{"compound": "GeHfSe8Sn2", "space_group": "P-1", "method": "rVV10", "density of states N(E) averaged over approximately EF ± 0.4 eV [states/eV per atom]": 0.524}
{"compound": "AlFe6GaSi4", "space_group": "P6/mmm", "method": "PBEsol+SOC", "density of states N(E) averaged over approximately EF ± 0.4 eV [states/eV per atom]": 0.614, "largest on-site spin moment [μ_B]": 1.509, "maximum magnitude of the site-projected orbital moment [μ_B]": 0.052}
{"compound": "Ge2Pt7Si2", "space_group": "P3m1", "system": "in the unit cell of Ir7Ge2Si2", "method": "r2SCAN meta-GGA", "density of states N(E) averaged over approximately EF ± 0.4 eV [states/eV per atom]": 0.311}
{"compound": "Mn2Ga5", "space_group": "P4/mbm", "system": "at 3 GPa", "experiment": "Mn2Ga5 (P4/mbm) at ambient pressure: ordered moment = 1.777 μB (for Mn, neutron diffraction)", "method": "DFT (PBEsol)", "density of states N(E) averaged over approximately EF ± 0.4 eV [states/eV per atom]": 0.455, "spin polarization P close to the Fermi level [%]": -22.12, "largest on-site spin moment [μ_B]": 1.997}
{"compound": "Cu6Ta7", "space_group": "R-3m", "method": "DFT (PBEsol)", "density of states N(E) averaged over approximately EF ± 0.4 eV [states/eV per atom]": 0.766}
{"compound": "O5RuW", "space_group": "C2/c", "method": "DFT-LDA", "density of states N(E) averaged over approximately EF ± 0.4 eV [states/eV per atom]": 0.638, "largest on-site spin moment [μ_B]": 0.000}
{"compound": "Be8Ta3Zr", "space_group": "Fmmm", "method": "DFT (PBEsol)", "density of states N(E) averaged over approximately EF ± 0.4 eV [states/eV per atom]": 0.374, "G_VRH [GPa]": 136.3, "Hill Young's modulus EH [GPa]": 320.0, "Poisson's ratio νH in the Hill approximation": 0.173, "polycrystalline longitudinal sound velocity [km/s]": 6.422, "transverse acoustic velocity vT in polycrystalline form [km/s]": 4.037}
{"compound": "SrCu2O3", "space_group": "Pmmn", "system": "-2% uniaxial strain along [001]", "method": "r2SCAN meta-GGA", "density of states N(E) averaged over approximately EF ± 0.4 eV [states/eV per atom]": 0.294}
{"compound": "Sc2Co9Ga", "space_group": "P4/mmm", "method": "BEEF-vdW", "density of states N(E) averaged over approximately EF ± 0.4 eV [states/eV per atom]": 1.288, "spin polarization P close to the Fermi level [%]": -79.65, "largest on-site spin moment [μ_B]": 1.669}
{"compound": "AsCu2LaP", "space_group": "Cmcm", "method": "r2SCAN meta-GGA", "density of states N(E) averaged over approximately EF ± 0.4 eV [states/eV per atom]": 0.355}
{"compound": "NbSSe7W3", "space_group": "P3m1", "system": "at a pressure of 4.5 GPa", "method": "r²SCAN+D3(BJ)", "density of states N(E) averaged over approximately EF ± 0.4 eV [states/eV per atom]": 0.209}
{"compound": "La5Pb3Zn", "space_group": "P63/mcm", "system": "under biaxial strain of -1.6% in the (0001) plane", "method": "DFT (PBEsol)", "density of states N(E) averaged over approximately EF ± 0.4 eV [states/eV per atom]": 1.136, "energy relative to the unstrained structure [meV atom⁻¹]": 6.600, "average of the two in-plane principal stresses (tension taken as positive) [GPa]": -2.060}
{"compound": "FeGe4La2Pd", "space_group": "Amm2", "system": "non-spin-polarized", "method": "LAK", "density of states N(E) averaged over approximately EF ± 0.4 eV [states/eV per atom]": 0.689}
{"compound": "Mo3S8Ta", "space_group": "Imm2", "method": "vdW-DF2", "density of states N(E) averaged over approximately EF ± 0.4 eV [states/eV per atom]": 0.286}
{"compound": "Cu2GaInPt4", "space_group": "P4/mmm", "system": "in the unit cell of Pt4Ag2InGa", "method": "DFT (PBEsol)", "density of states N(E) averaged over approximately EF ± 0.4 eV [states/eV per atom]": 0.340}
{"compound": "SrCoIn", "space_group": "Pnma", "system": "on the lattice of SrIrIn", "method": "HSE06 hybrid DFT", "density of states N(E) averaged over approximately EF ± 0.4 eV [states/eV per atom]": 0.674}
{"compound": "Ag12CuAu", "space_group": "Cmmm", "system": "+1% uniaxial strain along [100]", "method": "DFT (PBEsol)", "density of states N(E) averaged over approximately EF ± 0.4 eV [states/eV per atom]": 0.264}
{"compound": "Cu2InLuNi2", "space_group": "P-4m2", "method": "mBEEF", "density of states N(E) averaged over approximately EF ± 0.4 eV [states/eV per atom]": 0.599}
{"compound": "Cu2IrNi3", "space_group": "P-3m1", "method": "MVS", "density of states N(E) averaged over approximately EF ± 0.4 eV [states/eV per atom]": 0.908, "spin polarization P close to the Fermi level [%]": -63.23, "largest on-site spin moment [μ_B]": 0.988}
{"compound": "NbSe2", "space_group": "P63/mmc", "system": "-3% biaxial strain in the (0001) plane, other dimensions held", "method": "GFN1-xTB (tight binding)", "density of states N(E) averaged over approximately EF ± 0.4 eV [states/eV per atom]": 0.944, "energy relative to the unstrained structure [meV atom⁻¹]": 14.08, "average of the two in-plane principal stresses (tension taken as positive) [GPa]": -4.805}
{"compound": "B3Cr5", "space_group": "I4/mcm", "system": "under biaxial strain of -0.75% in the (001) plane", "method": "optB86b-vdW", "density of states N(E) averaged over approximately EF ± 0.4 eV [states/eV per atom]": 0.819}
{"compound": "S3Se5Ti3V", "space_group": "P3m1", "system": "ε_[1-100] = -1.5%, uniaxial", "method": "r²SCAN+D3(BJ)", "density of states N(E) averaged over approximately EF ± 0.4 eV [states/eV per atom]": 0.325, "spin polarization P close to the Fermi level [%]": 9.15, "largest on-site spin moment [μ_B]": 1.148}
{"compound": "Ge4Pb7Sn", "space_group": "P3m1", "method": "optB86b-vdW", "density of states N(E) averaged over approximately EF ± 0.4 eV [states/eV per atom]": 0.557}
{"compound": "Co3Ga2GeSn", "space_group": "C2/c", "system": "ferromagnetic", "method": "DFT (PBEsol)", "density of states N(E) averaged over approximately EF ± 0.4 eV [states/eV per atom]": 0.605, "spin polarization P close to the Fermi level [%]": -2.13, "largest on-site spin moment [μ_B]": 0.357}
{"compound": "Ag3Ba2Sn3SrY3", "space_group": "Imm2", "system": "under biaxial strain of +2% in the (100) plane", "method": "DFT-LDA", "density of states N(E) averaged over approximately EF ± 0.4 eV [states/eV per atom]": 0.588}
{"compound": "Br5Lu2", "space_group": "P21/m", "system": "ε_[010] = -1.5%, uniaxial", "method": "rVV10", "remark": "doubtful: the average over energy may be far from the value at the Fermi level itself, and can even change the other way", "density of states N(E) averaged over approximately EF ± 0.4 eV [states/eV per atom]": 0.365}
{"compound": "AsIn3Sb2", "space_group": "P-3m1", "system": "ε_[0001] = -0.8%, uniaxial", "method": "BLYP", "density of states N(E) averaged over approximately EF ± 0.4 eV [states/eV per atom]": 0.550}
{"compound": "Mn3PtN", "space_group": "P-4m2", "method": "mBEEF", "density of states N(E) averaged over approximately EF ± 0.4 eV [states/eV per atom]": 0.419, "largest on-site spin moment [μ_B]": 3.517}
{"compound": "NaLiBa2Nb4O12", "space_group": "I4/mmm", "system": "at 3 GPa", "method": "DFT (PBEsol)", "density of states N(E) averaged over approximately EF ± 0.4 eV [states/eV per atom]": 0.171}
{"compound": "InSb4Se7", "space_group": "P-3m1", "method": "HSE06 hybrid DFT", "density of states N(E) averaged over approximately EF ± 0.4 eV [states/eV per atom]": 0.219}
{"compound": "Au2Cr", "space_group": "I4/mmm", "method": "HSE06 hybrid DFT", "density of states N(E) averaged over approximately EF ± 0.4 eV [states/eV per atom]": 0.268, "largest on-site spin moment [μ_B]": 4.020}
{"compound": "S4Se6Ti5", "space_group": "C2/m", "system": "ordering with C2/m symmetry, 23% of pairs unlike", "method": "TM", "density of states N(E) averaged over approximately EF ± 0.4 eV [states/eV per atom]": 0.307}